Co(HCO2)2·2H2O (P21/c): calculated and measured properties

Volume. Calculations give 9.42 Å³/atom with r2SCAN+U and 9.19 Å³/atom with r2SCAN+U+rVV10. In the lab it is 9.44 Å³/atom (100 K, diffraction).